First-principles data

GdAg7ZnSn3Te4Se8 [P1] by hybrid DFT (HSE06) -> calculated band gap 1.06 eV
Rb2CuVTe2Se2 [C2/c] by r2SCAN+rVV10 -> shear modulus 7 GPa, Young's modulus 18 GPa
ScTaGe [Pnma] by DFT (r2SCAN) -> density 8.83 g/cm³, energy above competing phases 96 meV/atom, cohesive energy 5.86 eV/atom, states at Fermi level 0.70 per eV per atom
ScNiBN [P4/nmm] by DFT (r2SCAN) -> volume 10.0 Å³/atom
Bi2MgTe4 [Fd-3m] by r2SCAN+rVV10 -> net magnetic moment 0.00 μB/atom
Rh3Hg2P [P4132] by DFT-PBEsol -> formation energy -0.29 eV/atom
Y(SeH)Se [Pmn21] by the study of doping limits (r2SCAN, against HSE06's band edges) -> p-type doping limit above the valence-band top 0.60 eV, n-type doping limit below the conduction-band bottom 1.45 eV, lower doping limit 0.60 eV
Zr6N5 [C2/m] by DFT (r2SCAN) -> formation energy -1.80 eV/atom
ScIr2Si2 [I4/mmm], (116) surface by DFT (r2SCAN) -> surface energy 1.85 J/m2
Zn4GaAl5Se12 [P1] by hybrid DFT (HSE06) -> calculated band gap 3.23 eV
CdInAlGeP4 [I-4], Si at the Al position by derived from HSE06, and from the study of a defect (r2SCAN, against HSE06's band edges, with one trapped carrier's self-interaction removed) -> formation energy of the ionised donor at the conduction-band bottom 1.45 eV
Ir2AgP2Br [I4/mmm] by DFT (r2SCAN) -> density 8.80 g/cm³, energy above competing phases 104 meV/atom, cohesive energy 4.69 eV/atom, states at Fermi level 0.30 per eV per atom
ZrRuTe [P4/nmm] by DFT (r2SCAN) -> formation energy -0.44 eV/atom
Cu2FeInSe4 [I-42m] by r2SCAN+rVV10 -> net magnetic moment 0.00 μB/atom
Ti2Fe4BeAl [P4/mmm], (110) surface plane by DFT (r2SCAN) -> surface energy 1.93 J/m2
YHfRe3Os [P63mc], (21-30) surface plane by DFT (r2SCAN) -> work function 3.76 eV
B19 MoIr by DFT (r2SCAN) -> shear modulus 184 GPa, Young's modulus 465 GPa
KCuSe2 [P4/mbm], (201) surface by DFT (r2SCAN) -> ionization energy 3.69 eV
CaRh3Zn2 [P6/mmm], (20-21) surface plane by DFT-PBEsol -> surface energy 1.57 J/m2
WMo2Ni3Pd3 [Pbcm], (201) surface plane, spin polarisation off by DFT (r2SCAN) -> surface energy 2.57 J/m2
Ir7Al6Si8 [Im-3m] by DFT (r2SCAN) -> bulk modulus 192 GPa
Lu2Mg3O6 [C2/m] by DFT (r2SCAN) -> bulk modulus 125 GPa
SrZnPF [P4/nmm] by DFT (r2SCAN) -> net magnetic moment 0.00 μB/atom
Ti3VC4 [Cmmm] by DFT (r2SCAN) -> formation energy -0.87 eV/atom
ScPd5Si [P4/mmm] by DFT (r2SCAN) -> bulk modulus 170 GPa
CoSi2 [P4/mmm] by DFT (r2SCAN) -> formation energy -0.24 eV/atom; vs measured: CoSi2 (CaF2 type, Fm-3m): formation enthalpy = -23.6 kcal/mol, or -0.341 eV/atom (298 K)
LuNi3 [Pm-3m] by DFT (r2SCAN) -> largest atomic moment 0.27 μB, magnetisation 0.13 T, size of the spin polarisation at Fermi level 81 %, lead of parallel spins over the best other order 18 meV per magnetic atom
aluminium diboride [P6/mmm] by r2SCAN+rVV10, for its lowest face -> surface energy 1.29 J/m², work function 4.89 eV
CsHf3ZrN5 [R3m], (0001) surface plane by r2SCAN+rVV10 -> surface energy 0.20 J/m2
magnesium dihydride [P-3m1] by r2SCAN+rVV10 -> volume 11.4 Å³/atom; vs measured: MgH2 (P42/mnm): volume = 10.27 Å³/atom (diffraction)
Cu2BeSiSeS3 [Pc], carriers: holes by HSE06 with spin-orbit coupling where it matters, at 300 K -> density-of-states mass of the holes in HSE06 1.01 mₑ
Ba6ZrTi4TaN12 [P21/m] by DFT (r2SCAN) -> bulk modulus 112 GPa